First-principles data

compound	symmetry	system	method	remark	result	experiment
Ag2GeTe3	Cc, No. 9	Ga_Ge defect, 1/6 substitution	MS-B86bl	doubtful: it includes the strain energy of another functional's geometry	substitutional energy -0.7 eV	-
Zr5BSn3	P63/mcm, No. 193	In_Sn defect, 1/12 substitution	PET-OMAD-S (machine-learned potential)	-	substitutional energy 0.9 eV	-
MnFeS3	P21/m, No. 11	(010) slab, film thickness 4.8 Å	DFT (r2SCAN)	-	average DOS within approximately ±0.2 eV of the Fermi level 0.243 states/eV per atom; spin polarization around the Fermi energy 96.35 %; largest local spin magnetic moment μ_spin 3.764 Bohr magnetons	-
GeGa2O4	Ama2, No. 40	-	DFT (r2SCAN)	-	lattice constant a 8.285 Å; length of lattice vector b 9.780 Å; unit-cell parameter c 5.077 Å	-
ZnSbI	Cmcm, No. 63	two-dimensional (2D) nanosheet, 2 layers thick	HSE12+SOC	-	theoretical min. direct gap 1.513 eV	-
Mn5Ge3	Im-3m, No. 229	-	rVV10	-	average DOS within approximately ±0.4 eV of the Fermi level 0.926 states/eV per atom; spin polarization around the Fermi energy -36.73 %; largest local spin magnetic moment μ_spin 2.058 Bohr magnetons; MCA energy (positive for easy-axis anisotropy) 0.000 meV per atom; magnetocrystalline anisotropy constant K (K > 0 for an easy axis) 0.000 MJ/m³; orbital magnetic moment of the most magnetic element 0.025 Bohr magnetons	Mn5Ge3 (hexagonal D8_8 Mn5Si3-type, P63/mcm): ordered moment = 2.6 μB (for Mn, magnetometry); Mn5Ge3 (hexagonal Mn5Si3 (D8_8) type, P63/mcm): magnetic anisotropy constant = 0.03 MJ/m³ (300 K, c-axis easy, torque)
Rb2PdH4	I4/mmm	(100) surface, 12.0 Å film	SOGGA	doubtful: it includes the strain energy of another functional's geometry	specific surface energy 0.2 J m-2	-
In3Ga5Se6S2	P3m1, No. 156	V_Ga^× defect (site 5 of 5), pure-element reservoirs, 48-atom supercell	r2SCAN+rVV10	doubtful: it includes the strain energy of another functional's geometry	E_f 3.0 eV	-
orthorhombic UB2C	-	(001) slab, film thickness 12.2 Å	DFT (r2SCAN)	-	average DOS within approximately ±0.2 eV of the Fermi level 1.006 states/eV per atom	-
ullmannite-type IrBiTe	-	V_Te^× defect, supercell size: 48 atoms	DFT (r2SCAN)	-	theoretical largest eigenvalue gap in the neighborhood of the Fermi level 0.241 eV; theoretical energy separation between the highest filled and lowest empty states 0.241 eV	-
Sr2MgH6	P-3m1, No. 164	-	DFT (r2SCAN)	-	median energy of optical transitions 6.520 eV	-
Sc4TeSe	P21/m	Mo substituting for Sc (11-fold site), 1 in 16	BEEF-vdW	-	average DOS within approximately ±0.4 eV of the Fermi level 0.918 states/eV per atom	-
HfFeCoGa	F-43m, No. 216	Ge_Ga defect, 1/8 substitution	hybrid DFT (HSE06)	-	average DOS within approximately ±0.4 eV of the Fermi level 0.522 states/eV per atom	-
K2AgVSe4	Fddd, No. 70	(100) slab, film thickness 4.4 Å	hybrid DFT (HSE06)	-	electron affinity χ 3.7 eV	-
SrSc2In3	P4/mmm, No. 123	-	DFT-PBEsol	-	K0 54 GPa	-
SrMgAg	Pnma, No. 62	-	vdW-DF-cx	-	formation enthalpy -0.3 eV/atom	-